Formula, Space group, Case, Functional, Remark, Result, experimental value
CdMnSe2, R3m, "(11-20) surface, 6.4 Å film", DFT-PBEsol, -, electron affinity χ 4.43 eV, -
rhombohedral Al1 C2 V1, R3m, "(11-20)-oriented surface, thickness t = 9.8 Å", DFT-PBEsol, -, electron affinity χ 3.86 eV, -
CdPb3S2Se2, I4/mmm, -, DFT (r2SCAN), -, volume per atom 26.6 Å³ per atom, -
CoPtNi, P4/nmm, "(100) surface, 3.9 Å film", DFT-PBEsol, -, mean nearest-neighbour distance 2.385 angstrom; distance between the top and bottom atomic planes of the slab 2.862 angstrom; shortest interatomic distance 2.238 angstrom, -
B2 RuAl, -, -, PET-OMat-S (machine-learned potential), -, E_form -0.63 eV atom⁻¹, "formation enthalpy -124.1 kJ/mol (powder, direct synthesis calorimetry)"
cubic ZrN, -, -, PW91, -, "near-Fermi-level density of states (DOS, window half-width ≈ 0.2 eV) 0.327 states/eV per atom; average vF 10.34 10⁵ m/s", -
InTe, -, "I substituting for Te in a sheet, 12.5% I", DFT-PBE, -, calculated width of the largest electronic gap close to EF 1.119 eV; calculated E_gap (HOMO-LUMO) 0.000 eV, -
diamond-cubic Ge, -, "substitutional N impurity (N_Ge), 1 out of 32", DFT (LDA), -, "near-Fermi-level density of states (DOS, window half-width ≈ 0.4 eV) 0.107 states/eV per atom", -
cubic Co, Fm-3m, "(111)-oriented surface, thickness t = 6.1 Å", DFT-PBE, -, surface formation energy 2.13 J m⁻², Co (Fm-3m): mean surface energy 1.95 J/m² (solid at melting point)
trigonal Cu3 Ir3 Ni2 Pt1, P31m, -, SCAN, -, net magnetization 0.27 μ_B/atom, -
monoclinic Ge1 Si3 Ti2, C2, -, DFT-PBE, -, "near-Fermi-level density of states (DOS, window half-width ≈ 0.4 eV) 0.364 states/eV per atom", -
SnGeSi2O8, Pmmm, "neutral Si vacancy (site 2 of 2), 36-atom cell", DFT-PBEsol, "doubtful: the moment doesn't fit the electron count, so bands are partly filled on this k-mesh", calculated width of the largest electronic gap close to EF 2.570 eV; calculated E_gap (HOMO-LUMO) 0.000 eV, -